Calculated properties

We ran PBEsol on Al3InSb5Sc in Imm2 and found that its compression modulus is 49 GPa.
We ran r2SCAN on CaNbNO2 in I4cm and found that its frequency of the highest optical mode at Γ in the computed cell is 934.6 cm^-1.
When AlLaSn in I4/mmm is calculated with SevenNet-0 (machine-learned potential), the stiffness matrix element C44 is 17.64 GPa, the ν (Hill average) is 0.347, the polycrystalline longitudinal elastic wave velocity vl is 3.984 km s⁻¹, the aggregate shear-wave velocity VS is 1.926 km s⁻¹ and the Debye temperature from elastic constants is 215.6 K.
We ran LDA on AlCNSi in P3m1 and found that its atomic volume is 10.2 Å³/atom.
When Ga6SSe5 in P3m1 (at 1.5 GPa) is calculated with rVV10 (remark: without LO-TO splitting), the highest phonon wavenumber at q = 0 (without LO–TO splitting) is 312 cm^-1.
When Ge3SiTa4Ti4 in Amm2 (+2.4% biaxial strain in the (100) plane, other dimensions held) is calculated with r2SCAN, the calculated band-gap energy is 0.00 eV.
We ran LDA on Cd3HgO4 in Pm-3m and found that its lowest zone-center optical phonon frequency (negative if imaginary) is 73.89 cm^-1.
When KCaBr3 (potassium calcium bromide) in Cmcm (-2.25% biaxial strain in the (001) plane) is calculated with HSE06, the longest Ca bond length in the first coordination shell is 2.898 Å and the out-of-plane strain normal to (001) is 1.415 %.
When TaNbAsP in Pmm2 is calculated with PBEsol, the DOS near EF (about ±0.2 eV) is 0.094 states/eV per atom.
When AuCu2La in P4/mmm (on the lattice of LaPd2Au) is calculated with r2SCAN, the DOS near EF (about ±0.2 eV) is 0.574 states/eV per atom and the mean Fermi speed is 5.037 10⁵ m/s.
When LiMgBO3 (lithium magnesium borate) in P-1 (on the lattice of LiCdBO3) is calculated with PBEsol, the low-frequency dielectric constant is 10.3.
We ran HSE06 on CuGaO6Si2 in R32 and found that its calculated band-gap energy is 1.89 eV.
We ran PBEsol on Ru2Ti in Cmcm and found that its density ρ is 9.835 g/cm3, its mean nearest-neighbour (NN) spacing is 2.598 Å, its cell parameter a is 8.479 Å, its cell parameter along the b axis is 4.568 Å, its c lattice constant is 4.359 Å and its average nearest-neighbor distance at the 12-coordinate Ru site is 2.711 Å.
When CaMgPd2Zn in I-4m2 is calculated with PET-MAD-S 1.6 (machine-learned potential), the stiffness matrix element C44 is 26.00 GPa, the ν (Hill average) is 0.352, the polycrystalline longitudinal elastic wave velocity vl is 4.175 km s⁻¹, the aggregate shear-wave velocity VS is 1.997 km s⁻¹ and the Debye temperature from elastic constants is 248.3 K.
When MgZn4O5 in I4/mmm (+0.75% biaxial strain in the (100) plane) is calculated with optB88-vdW, the calculated band-gap energy is 1.39 eV. As measured, Mg0.2Zn0.8O (wurtzite, P63mc) has a band gap of 3.58 eV (film, 300 K, UV-Vis transmittance and reflectance).
When N2Sc3Sn2Ti in P3m1 is calculated with optB88-vdW (remark: doubtful: it includes the strain energy of another functional's geometry), the ΔEf is -1.46 eV atom⁻¹.
When Ag4SbSn in P4/mmm (+1.5% biaxial strain in the (110) plane) is calculated with r2SCAN, the DOS near EF (about ±0.2 eV) is 0.338 states/eV per atom and the average in-plane stress (tensile positive) is 1.116 GPa.
When HfMgN4TiZn in P2/m is calculated with N12 (remark: doubtful), the directionally averaged hole effective mass (harmonic mean) is 0.784 mₑ.
We ran PBEsol+D3(BJ) on InGa3P2Sb2 in Pm (remark: doubtful: it includes the strain energy of another functional's geometry) and found that its ΔEf is -0.09 eV atom⁻¹.
When FeHO2 in P1 is calculated with AK13, the total magnetic moment per atom is 0.00 μ_B/atom.
We ran MACE-MPA-0 (machine-learned potential) on ZnSiO3 (zinc metasilicate) in Amm2 and found that its ΔEf is -2.33 eV atom⁻¹. Experiment gives ZnSiO3 (orthorhombic, Pbca) a formation enthalpy of -1232 kJ/mol, or -2.554 eV/atom.
When Cu2HgS4Si in I-42m is calculated with r2SCAN, the cell parameter a is 5.467 Å, the c lattice constant is 10.28 Å, the density ρ is 5.233 g/cm3, the mean nearest-neighbour (NN) spacing is 2.239 Å and the mean interatomic distance between sulfur and its 4 nearest neighbouring atoms is 2.331 Å. In the lab, Cu2HgS4Si (wurtz-stannite, Pmn21) shows a density of 5.218 g/cm³ (300 K, X-ray).
When F5FrPb2 in I4/mmm is calculated with HSE06, the atomic volume is 21.3 Å³/atom.
We ran PBEsol on SiTiZr in I4/mmm (+2.4% biaxial strain in the (001) plane) and found that its atomic volume is 17.7 Å³/atom.